Crystal; Symmetry; Case; Functional; Remark; Result; experiment
Cd6SSe4Te; Cm; neutral H interstitial, 36-atom cell, from the pure elements; HSE; doubtful: it includes the strain energy of another functional's geometry; formation enthalpy 1.86 eV; -
CaGe2O5; Pbam; Au substituting for Ge (6-fold site), 1 in 8; GGA-PBEsol; -; calculated electronic gap between occupied and empty levels 0.091 eV; -
CdAs2; P41212; (001) surface, 15.5 Å film; r²SCAN; -; EA 3.36 eV; -
NpIr2Si2; P4/nmm; -; PET-OMat-S (machine-learned potential); not the ground state; atomic volume 16.8 Å³/atom; -
CrGaB2O6; R-3; zinc incorporated on the boron sublattice, 1 of 8 replaced; GGA-PBEsol; -; "total magnetization of the cell 11 μB; largest local magnetic moment (spin contribution) 2.720 μB"; -
CaIrAl6; P4/mmm; -; SCAN+rVV10; doubtful: it includes the strain energy of another functional's geometry; ΔE_f -0.50 eV atom⁻¹; -
ZrNb2C3; Immm; neutral nitrogen interstitial defect, 30-atom simulation cell; r2SCAN+SOC; -; average DOS within approximately ±0.4 eV of the Fermi level 0.297 states/eV per atom; -
Ti4InSbN2; P-6m2; neutral In-on-Sb antisite, 32-atom cell, from the pure elements; LDA; doubtful: it includes the strain energy of another functional's geometry; formation enthalpy -0.06 eV; -
CaMg6Y2; P-31m; neutral Mg vacancy, 54-atom cell; OFR2; -; average DOS within approximately ±0.4 eV of the Fermi level 0.885 states/eV per atom; -
Y4ZnPdAu2Al8; Cm; -; r²SCAN; -; "calculated density 6.183 g/cm3; mean distance to the closest neighbouring atom 2.711 Å; a 8.768 Å; lattice parameter b 13.59 Å; lattice parameter c 5.580 Å; lattice parameter β (conventional cell) 113.2 deg"; -
ScZr5Rh6; Cmmm; (010) surface plane, film 20.7 angstroms in thickness; HSEsol; doubtful: it includes the strain energy of another functional's geometry; surface energy 1.61 J m-2; -
NiB; Cmcm; -; GGA-PBEsol; -; atomic volume 7.8 Å³/atom; volume = 8.02 Å³/atom (diffraction)